Simulation summary

r2SCAN+SOC gives Cd substituting for Ga (site 1 of 3) in Y2AuZn3Ga4 (C222) (1 in 12) (remark: doubtful: it includes the strain energy of another functional's geometry) a substitution energy E_sub of 0.39 eV. r2SCAN+D3(BJ) gives Se substituting for N in AgH4WNS4 (I-4) (1 in 4) a substitution energy E_sub of 3.58 eV. optB88-vdW gives the (110) surface of ScZr3Cu4 (P4/mmm) (11.3 Å film) an electron work function of 3.86 eV. r2SCAN+SOC predicts that CsRbHg2 (P-1) (remark: doubtful: it includes the strain energy of another functional's geometry) has a ΔH_mix relative to CsHg (P1̄) and RbHg (P1̄) of 4.564 meV atom⁻¹. optB88-vdW gives zinc substituting for platinum (Zn(Pt)) in In₂PtMg₆ (No. 157) (1 out of 6) an average DOS within approximately ±0.4 eV of the Fermi level of 0.368 states/eV per atom. HSE gives a (100) slab of CaBa₂S₃ (No. 71) (thickness t = 6.4 Å) a surface energy per unit area of 0.82 J/m2. DFT-LDA gives manganese substituting for platinum (Mn(Pt)) in A15 PtCr₃ (No. 223) (1 out of 8) an average DOS within approximately ±0.4 eV of the Fermi level of 1.350 states/eV per atom. BEEF-vdW predicts that VCsCl₆ (No. 216) has a conduction-band effective mass of 3.23 m0. PET-MAD-S 1.6 (machine-learned potential) gives Pd₂PtZr (No. 63) a formation energy per atom of -0.96 eV atom⁻¹. r2SCAN+SOC predicts that a (101) slab of Au₂SiTe₄ (No. 121) (thickness t = 15.6 Å) (remark: doubtful: it includes the strain energy of another functional's geometry) has a surface energy per unit area of 0.21 J/m2. r²SCAN gives a (110) slab of Al₅PtIr₄ (No. 123) (thickness t = 4.1 Å) an average DOS within approximately ±0.2 eV of the Fermi level of 0.568 states/eV per atom. HSE predicts that Ga substituting for Ge in orthorhombic MgGeN2 (Pna21) (1 in 8) has a calculated largest energy gap near the Fermi level of 3.048 eV, a calculated occupied-unoccupied gap of 0.877 eV, a total magnetic moment per cell of 1 μ_B and a maximum local spin moment of 0.497 μ_B. Experimentally, MgGeN2 (Pna21) has a band gap of 4.28 eV (film, optical transmittance). HISS predicts that the (11-20) surface of Mg2CdHgTe4 (P3m1) (6.9 Å film) has a calculated lowest direct band-gap energy E_dir of 2.826 eV. vdW-DF3-opt1 gives a (100) slab of Cu₈Ge (No. 139) (thickness t = 15.3 Å) an average DOS within approximately ±0.2 eV of the Fermi level of 0.287 states/eV per atom. r²SCAN gives a neutral interstitial copper atom (Cuᵢ) in melilite-type V₂CoK₂O₇ (24-atom supercell) a total magnetic moment per cell of 7 μ_B and a maximum local spin moment of 2.499 μ_B. optB88-vdW gives SrP₂ (No. 14) a calculated largest energy gap near the Fermi level of 0.800 eV and a calculated occupied-unoccupied gap of 0.800 eV. In experiments on SrP2 (P21/c), the band gap is 1.3 eV (UV-vis spectroscopy). HSEsol predicts that a (110) slab of Ca₃BaSe₄ (No. 123) (thickness t = 15.3 Å) has an E_vac − E_CBM of 2.11 eV. r²SCAN predicts that a (100) slab of indium antimony telluride (No. 71) (thickness t = 6.5 Å) has an average DOS within approximately ±0.2 eV of the Fermi level of 0.543 states/eV per atom. rVV10 predicts that a (100) slab of Cu₂GeSeTe₂ (No. 44) (thickness t = 8.5 Å) has an electron work function of 5.01 eV. HSE gives a (110) slab of GaZnSc₂ (No. 225) (thickness t = 7.0 Å) an electron work function of 4.05 eV. HSE gives carbon substituting for silicon (C(Si)) in MoZr₂Si₂ (No. 127) (1 out of 12) an average DOS within approximately ±0.4 eV of the Fermi level of 0.276 states/eV per atom. GGA-PBEsol gives a (001) slab of titanium(II) telluride (No. 62) (thickness t = 10.0 Å) an average DOS within approximately ±0.2 eV of the Fermi level of 1.076 states/eV per atom. HSE gives a (100) slab of CuNi₂Hf (No. 139) (thickness t = 3.8 Å) an electron work function of 3.88 eV. r2SCAN+rVV10 gives a neutral aluminum-site vacancy (V(Al)) in BiAl₂SbO₈ (No. 65) (24-atom supercell) a calculated largest energy gap near the Fermi level of 1.175 eV and a calculated occupied-unoccupied gap of 0.000 eV.